RbMnBi (P4/nmm): theory against experiment

### Lattice constant c
| source | value | notes |
|---|---|---|
| rev-vdW-DF2 | 8.625 Å | calculated |
| r2SCAN meta-GGA | 8.671 Å | calculated |
| measured | 8.542 Å | powder, 4.2 K, neutron diffraction |

### Lattice constant a
| source | value | notes |
|---|---|---|
| r2SCAN meta-GGA | 4.839 Å | calculated |
| rev-vdW-DF2 | 4.729 Å | calculated |
| measured | 4.785 Å | powder, 4.2 K, neutron diffraction |